## Cr5W4 [P-3m1]
PET-OMat-S (machine-learned potential) results
heat of formation: 0.06 eV/atom

## ScInAl2N4 [Cmmm], at 6 GPa
DFT-HSE06 results
average volume per atom: 10.1 Å³ per atom

## Ba2SiSSe3 [P21/m]
SevenNet-l3i5+D3(BJ) (machine-learned potential) results
lowest q = 0 optical phonon frequency ν_opt (minus sign if imaginary): 37.05 cm^-1

## LiLaPt2Al2 [P-3m1]
DFT-HSE06 results
lowest q = 0 optical phonon frequency ν_opt (minus sign if imaginary): 62.00 cm^-1

## Ge2SnTe4 [C2/m]
DFT (LDA) results
average volume per atom: 28.7 Å³ per atom

## Sc3AsS [P21/m]
DFT-PBEsol results
near-Fermi-level density of states (DOS, window half-width ≈ 0.2 eV): 0.649 states/eV per atom

## magnesium aluminate spinel, -0.75% uniaxial strain along [111]
r2SCAN-L results
calculated band gap: 5.83 eV

## CsKNa2Mg4P4 [I4mm]
DFT-PBEsol results
hole conductivity effective mass (directional harmonic mean): 0.719 mₑ

## BaCuMnSe3 [P21/m]
DFT-r2SCAN results
near-Fermi-level density of states (DOS, window half-width ≈ 0.4 eV): 0.352 states/eV per atom
spin polarisation in the vicinity of the Fermi level: 87.08 %
largest atomic spin magnetic moment: 3.859 μ_B

## Ag2UF8 [I4/mmm]
DFT-PBEsol results
heat of formation: -2.38 eV/atom

## mercuric chloride [Pnma]
rev-vdW-DF2 results
calculated direct gap E_g,dir: 2.643 eV
measured: optical gap = 4.45 eV (300 K, optical absorption edge)

## HfZrSe2Te2 [C2/m]
rVV10 results
heat of formation: -1.03 eV/atom

## α-cristobalite GeO2 [P41212]
DFT-PBEsol results
remark: without LO-TO splitting
highest Γ-point phonon frequency: 909 cm^-1
measured: GeO2 (rutile-type, P42/mnm): highest zone-centre phonon = 873 cm⁻¹ (300 K, micro-Raman spectroscopy)

## Cu4ZnCdSi2S4Se4 [P1], -0.5% uniaxial strain along [010]
DFT-r2SCAN results
calculated band gap: 1.12 eV

## BaNiS2O8 [R-3]
MS0 results
largest atomic spin magnetic moment: 1.771 μ_B

## KZn2I5 [C2]
AM05 results
heat of formation: -0.88 eV/atom